Calculated properties

monoclinic ScWO₄ in P2/c, monoclinic / r2SCAN+U+rVV10 / net magnetization: 0.00 μ_B/atom
W15MnB16 in C2 / DFT (r2SCAN) / density: 15.08 g/cc / decomposition energy (negative if stable): 15 meV/atom / cohesive energy per atom: 7.30 eV per atom / electronic density of states at the Fermi level N(E_F): 0.37 per eV per atom
CsNb6S8 in P-3 / DFT (r2SCAN) / E_f: -1.35 eV per atom
CdBe2Se3 in Fdd2 / a hybrid's calculation of manganese's light (HSE06 ΔSCF on r2SCAN+U's structure, scaled to measurement) / Mn²⁺ emission energy: 2.084 eV
tetragonal AgAlTe₂ (silver aluminum telluride) in I-42d, tetragonal / DFT (r2SCAN) / V/N: 30.7 Å³ per atom [experimental value: volume 29.31 Å³/atom (diffraction)]
ZnNiO2 in R-3m / hybrid DFT (HSE06) / V/N: 9.4 Å³ per atom
sulphotsumoite (Bi₃Te₂S), nickel interstitial / the study of a defect (r2SCAN+rVV10, against HSE06's band edges) / defect formation enthalpy at mid-gap E_F under the growth conditions most favourable to the defect: 0.53 eV / energy to form the interstitial from its elemental reservoir at a mid-gap Fermi level: 0.25 eV
tetragonal Cu₂PS₄(001) surface in I-4, tetragonal / DFT (r2SCAN) / surface energy σ: 0.43 J/m2
orthorhombic LaMg₅Ga₂(121) surface in Immm, orthorhombic / r2SCAN+rVV10 / surface energy σ: 0.97 J/m2
LiMg2Ag2 in Cmcm, (151) surface / DFT (r2SCAN) / surface energy σ: 0.87 J/m2
hexagonal Mn₁₀Pb₃Sn₃ in P-62m, hexagonal / DFT (r2SCAN) / V/N: 19.9 Å³ per atom
hexagonal BaPdZn in P6₃/mmc, hexagonal / DFT (r2SCAN) / V/N: 26.6 Å³ per atom